compound & space group & system & theory & remark & total magnetic moment per atom [μB per atom] & lab value \\
\hline
Co2 Fe1 Ni2 & #8 & - & r2SCAN & - & 1.55 & - \\
(100)-oriented Co2 Ni1 Pd6 surface & #69 & 5.7 Å thick film & r2SCAN & - & 0.78 & - \\
(101̄0)-oriented Co3 Ni3 Pt1 surface & #176 & 11.5 Å thick film & PBEsol & - & 1.12 & - \\
Co5 Cu2 V1 & #139 & - & PBEsol & doubtful & 0.59 & - \\
(100)-oriented C1 Cl2 Eu2 N2 surface & #12 & 9.4 Å thick film & LDA+U & - & 2.00 & - \\
MnCoNiSe3 & P21/m & sheet, 1 layer & r²SCAN+rVV10 & doubtful & 0.73 & - \\
Ba4Mn3NiAs4N2 & P1 & - & HSE06 & doubtful & 0.79 & - \\
(101̄1)-oriented Co3 Fe2 surface & #166 & 8.5 Å thick film & optPBE-vdW & not the ground state & 2.01 & - \\
Co1 Ru4 & - & (0001)-oriented slab, slab thickness ca. 11 Å, Miller indices {111} in the underlying cubic lattice, Fe substitution at the outermost Ru positions & PBEsol+SOC & doubtful & 1.06 & - \\
Pt1 Sn1 U1 & #189 & - & PBEsol & - & 0.88 & - \\
Co5 Cr3 & #65 & - & optB88-vdW & - & 0.00 & - \\
(110)-oriented Fe3 La1 Ta2 surface & #123 & 4.3 Å thick film & r²SCAN+rVV10 & - & 0.55 & - \\
Au1 Mn1 Zn2 & #119 & - & vdW-DF2 & - & 0.91 & - \\
Fe1 Ga1 Mn1 Ni5 & #38 & - & LDA & - & 0.86 & - \\
Co6 Pd1 Pt5 & #71 & - & PBEsol & - & 1.11 & - \\
(110)-oriented Ag1 Pd2 V1 surface & #123 & 3.9 Å thick film & PBEsol & - & 0.39 & - \\
Ni2 Pt2 Rh1 & #12 & - & MVS & - & 0.76 & - \\
RbTiSe2 & C2/c & (001) surface, 8.3 Å film & PBEsol & - & 0.25 & - \\
O6 Ti2 V1 & #58 & - & PBEsol & - & 0.11 & - \\
(001)-oriented Co2 Fe2 Mn1 surface & #69 & 9.9 Å thick film & PBEsol & - & 1.74 & - \\
Cu4 Ni4 Pd1 & #139 & - & optPBE-vdW & - & 0.12 & - \\
Cr1 Fe2 Nb2 Ru1 & #12 & - & PBEsol+SOC & - & 0.17 & - \\
Rh2 Sr1 Zn1 & - & (112̄0)-oriented slab, about 11 Å thick, orientation given in the ordered crystal's axes, with cobalt in place of the outermost rhodium & HISS & - & 0.40 & - \\
(110)-oriented Cu4 Mn1 Sc5 surface & #123 & 9.0 Å thick film & HSE06 & - & 0.25 & - \\
(112̄0)-oriented Cl6 In1 Ni1 Rb1 surface & #149 & 9.5 Å thick film & r2SCAN & - & 0.22 & - \\
(110)-oriented Co3 Fe5 Ni1 Pt1 surface & #99 & 5.8 Å thick film & HSE06 & - & 2.24 & - \\
Ni2 Pt1 & - & (001)-oriented slab, about 11 Å thick, with iron in place of the outermost nickel & r2SCAN & doubtful & 1.06 & - \\
(110)-oriented Al1 Cr1 Fe2 surface & #123 & 3.9 Å thick film & PBEsol & doubtful & 0.36 & - \\
Fe2 Ge1 Mn1 & #216 & - & PBEsol & - & 0.76 & Fe2 Ge1 Mn1 (alloy, P63/mmc): saturation moment per atom 1.275 μB (10 K, SQUID magnetometry up to 5 T) \\
(110)-oriented L21 GdPd₂In surface & - & 4.8 Å thick film & r2SCAN & - & 1.81 & - \\
O3 Si1 V1 & - & (001)-oriented slab, about 10 Å thick, orientation given in the ordered crystal's axes, with selenium in place of the outermost oxygen & HSE06 & - & 0.50 & - \\
Rh3Ni & I4/mmm & (100) surface, 7.4 Å film & PBEsol & - & 0.00 & - \\